First-principles data

crystal & space group & case & measured & theory & remark & result \\
\hline
In$_3$GaSe$_3$S & P3m1 & -2% isotropic strain within the (0001) plane & - & PBE+D3(BJ) & - & total energy per atom referenced to zero strain 6.487 meV atom⁻¹; ⟨σ$_∥$⟩ (tension positive) -1.851 GPa \\
ordered W$_{0.25}$Mo$_{0.75}$O$_2$ & P-6m2 & - & - & rev-vdW-DF2 & - & atomic volume 11.5 Å³ per atom \\
FeMnNi & Fmm2 & - & - & DFT-PBE & - & magnetization M 0.00 μ_B/atom \\
GeSi$_5$C$_6$ & P3m1 & - & - & HSE06@PBE & - & calculated bandgap 2.62 eV \\
Cu3Al & Pmmn & -0.5% biaxial strain in the (010) plane & - & EAM (force field) & - & atomic volume 12.4 Å³ per atom \\
Sn$_2$Pb$_3$Si$_3$ & Pm & -0.8% isotropic strain within the (001) plane & - & DFT-PBE & - & atomic volume 31.6 Å³ per atom \\
ZrNbO$_4$ & P2$_1$ & - & - & PW91 & doubtful: it includes the strain energy of another functional's geometry & formation energy -2.96 eV/atom \\
RuRh & P2/m & - & - & DFT (LDA) & - & DOS near E$_F$ (about ±0.2 eV) 1.012 states/eV per atom \\
ZrNCl & R-3m & -3% isotropic strain within the (0001) plane & unstrained ZrNCl (R-3m): volume 17.29 Å³/atom (diffraction) & DFT (LDA) & - & atomic volume 15.9 Å³ per atom \\
ScTaO4 & Cmmm & - & - & hybrid DFT (HSE06) & - & calculated direct gap E$_g$,dir 4.131 eV \\
trigonal Te & P3221 & - & density 6.24 g/cm³ (hexagonal (trigonal symmetry), 298 K), a = 4.457, c = 5.926 Å (hexagonal A8) & r2SCAN+D3(BJ) & - & mass per unit volume 6.190 g cm⁻³; average nearest-neighbor distance ⟨d$_{NN}$⟩ 2.850 Å; unit cell dimension a 4.470 Å; length of lattice vector c 5.935 Å; mean distance between the tellurium site and the 2 closest atoms 2.850 Å \\
ZrNbTi$_2$O$_8$ & C222 & +2.4% biaxial strain parallel to (010), zero out-of-plane strain & - & DFT-PBE & - & average nearest-neighbor distance ⟨d$_{NN}$⟩ 2.033 Å; minimum first-shell distance around Zr 2.114 Å; distance from Zr to its farthest first-shell neighbor 2.127 Å \\